ZrTiIr6 [Fm-3m] (under uniaxial strain of +0.8% in the [001] direction) was studied in TM, where its volume equals 14.8 A^3/atom.

Within vdW-DF2, Nb3S2 [I4/mmm] is found to have a bulk modulus of 63 GPa.

Hf5ZrN2 [C2] was studied in r²SCAN, where its calculated density equals 12.07 g/cm³, its mean nearest-neighbour (NN) spacing equals 2.232 Å, its a equals 9.682 Å, its unit-cell parameter b equals 5.546 Å, its lattice constant c equals 6.084 Å and its conventional unit cell angle β equals 121.6 deg.

V3PtN [Pm-3m] was studied in PBEsol, where its lowest optical-branch frequency at the BZ center (negative for an imaginary mode) equals 150.6 cm^-1.

Within HSE06+D3, C8H7NSe2 [P21] is found to have a calculated bandgap of 1.99 eV.

Within PBEsol, PbWO3 [Cmmm] is found to have a calculated density of 11.47 g/cm³, a mean nearest-neighbour (NN) spacing of 2.160 Å, an a of 5.635 Å, a unit-cell parameter b of 5.652 Å, a lattice constant c of 3.991 Å and an average distance from the Pb site to its 12 nearest neighbors of 2.822 Å.

Within r²SCAN, CsCl-type cobalt monosilicide [Pm-3m] (-4.5% (001) biaxial strain, out-of-plane dimension fixed) is found to have a magnetic moment per atom of 0.33 μ_B/atom.

Within HSE06, Pd5PbGe [P4/mmm] (remark: without LO-TO splitting) is found to have a maximum zone-center phonon frequency (no LO-TO splitting) of 237 cm^-1.

SrRuO3 [I4/mcm] (at 3 GPa) was studied in r²SCAN, where its magnetic moment per atom equals 0.40 μ_B/atom. Measurements on SrRuO3 (Pnma) at ambient pressure find a saturation moment per atom of 0.32 μB.

HfRe2S3Se2Te [Cm] ((001) biaxial strain, ε = -2.4%) was studied in r2SCAN+rVV10, where its volume equals 20.1 A^3/atom.

Within vdW-DF2, Li2HgSiSe4 [I-42m] is found to have a lowest optical-branch frequency at the BZ center (negative for an imaginary mode) of 40.63 cm^-1.

Ti2WCr2Mo [C2/m] was studied in rVV10 (remark: doubtful: it includes the strain energy of another functional's geometry), where its E_f equals 0.01 eV atom⁻¹.

Within HSE06, BaTaNO2 [Imma] is found to have a calculated bandgap of 1.38 eV. Experimentally, BaTaNO2 (perovskite, Pm-3m) has an optical gap of 1.9 eV (powder, from absorption onset wavelength, diffuse reflectance).

Within LDA, cubic germanium(II) selenide (pressurized to 2 GPa) is found to have a modulus of rigidity (Hill average) of 56.19 GPa, a Young's modulus E in the Hill approximation of 136.6 GPa, an elastic constant C11 of 224.5 GPa, an elastic constant C12 of 7.65 GPa, an elastic constant C44 of 35.00 GPa and a ν_VRH of 0.215.

ScAl4N5 [Immm] was studied in PBEsol, where its lowest optical-branch frequency at the BZ center (negative for an imaginary mode) equals 206.4 cm^-1, its ⟨ε_∞⟩ equals 6.324, its threshold energy for strong absorption (10 per micrometer) equals 3.898 eV, its R(589 nm) equals 21.34 %, its refractive index at a wavelength of 589 nm equals 2.717 and its extinction coefficient κ (λ = 589 nm) equals 0.011. In experiments on Al0.8Sc0.2N (wurtzite, P63mc), the refractive index is 2.124 (film, at 1550 nm, in the basal plane, prism coupling).

Within evGW0@r2SCAN, Al6BAs7 [R3m] is found to have a calculated direct band gap of 1.306 eV.